First-principles data

## Pb₅S₄Te (space group R-3m, no. 166), (11-20) in-plane biaxial strain of +1%
r²SCAN results
computed bandgap energy: 0.72 eV

## Li5NCl2 (space group Immm), on the lattice of Li5NBr2
M08-SO results
computed bandgap energy: 4.71 eV

## LiHfPdGa (space group F-43m)
HSE results
computed bandgap energy: 1.12 eV

## TeS₂ (space group C2, no. 5), +6.75% shear, axes [001] and [010]
M05-2X results
computed bandgap energy: 4.25 eV

## InAl₂P₂As (space group I-4m2, no. 119), lattice fixed to that of InAl₂P₂Sb
HSE results
computed bandgap energy: 2.00 eV

## MgZn₄S₄Te (space group R3m, no. 160), lattice fixed to that of CdZn₄S₄Te
r²SCAN+rVV10 results
computed bandgap energy: 0.69 eV

## chalcopyrite CuInS2 (space group I-42d)
r²SCAN+D4 results
computed bandgap energy: 0.38 eV
experiment: band gap 1.5 eV (tetragonal, direct)

## CsRbPb₂STe₂ (space group Cm, no. 8), +5.4% shear, axes [001] and [010]
HSE results
computed bandgap energy: 1.33 eV

## BaCaS2 (space group R-3m), +1.6% biaxial strain in the (0001) plane
GGA-PBEsol results
computed bandgap energy: 1.92 eV

## KAuO₂ (space group Cmcm, no. 63)
r²SCAN+D4 results
computed bandgap energy: 1.83 eV

## GaCl (space group C2/m, no. 12), +2.4% shear, axes [100] and [010]
B3LYP results
computed bandgap energy: 1.69 eV

## ZrCu₂Ga (space group P6₃/mmc, no. 194)
GGA-PBEsol results
computed bandgap energy: 0.00 eV

## Sc₃Zr (space group Pmm2, no. 25)
r²SCAN results
computed bandgap energy: 0.00 eV

## SrAgGe3 (space group I4mm)
WC results
computed bandgap energy: 0.00 eV

## Zn₃Ga₂Se₆ (space group R3, no. 146)
HSE results
computed bandgap energy: 2.26 eV

## WSSe (space group P-3m1), -1.6% biaxial strain in the (0001) plane
evGW0@r²SCAN results
computed bandgap energy: 1.41 eV
experiment: WSSe (P3m1): optical gap 1.84 eV (film, 1 layer, photoluminescence band centre)

## TiSnPtSe₆ (space group P3m1, no. 156)
GGA-PBEsol results
computed bandgap energy: 0.00 eV

## γ′-Ni₃Al
PBEsol+DMFT results
computed bandgap energy: 0.00 eV
experiment: band gap 0 eV (Cu3Au type, a metal, no gap)

## WSe₃ (space group Pm-3m, no. 221), +2.4% (001) biaxial strain, out-of-plane dimension fixed
r²SCAN+SOC results
computed bandgap energy: 0.00 eV

## InGaZnO4 (space group R3m)
GW (G₀W₀@r²SCAN) results
computed bandgap energy: 3.09 eV
experiment: InGaZnO4 (R-3m): band gap 3.5 eV (single crystal)

## LaAg₂Al₂ (space group I4/mmm, no. 139), ε = +3% along [110], all other strain components zero
HSE results
computed bandgap energy: 0.00 eV

## Li₃As (space group Pm-3n, no. 223)
HSE results
computed bandgap energy: 1.53 eV

## YInOSe₂ (space group P4/nmm, no. 129)
LDA results
computed bandgap energy: 0.68 eV

## Mg₂TeSe (space group P4/mmm, no. 123)
r²SCAN results
computed bandgap energy: 1.28 eV

## TiSn₃C₄ (space group P3m1, no. 156)
PBEsol+DMFT results
computed bandgap energy: 0.93 eV

## BaSrBiTaO₆ (space group R3, no. 146)
HSE results
computed bandgap energy: 3.74 eV

## SiBr₂Cl (space group C2/m, no. 12), pressure: 1 GPa
DD-r²SCANH results
computed bandgap energy: 7.04 eV

## Hf₂TiSiO₈ (space group Cmm2, no. 35)
HSE results
computed bandgap energy: 3.76 eV

## ScAlN₂ (space group R3m, no. 160)
HSE results
computed bandgap energy: 4.18 eV

## CdLa2SiO6 (space group R-3)
evGW0@PBEsol results
computed bandgap energy: 5.97 eV

## Sr4Pd4Sb3As (space group Imm2)
r²SCAN results
computed bandgap energy: 0.00 eV

## Si2CN4 (space group Aea2)
RS-DDH results
computed bandgap energy: 6.91 eV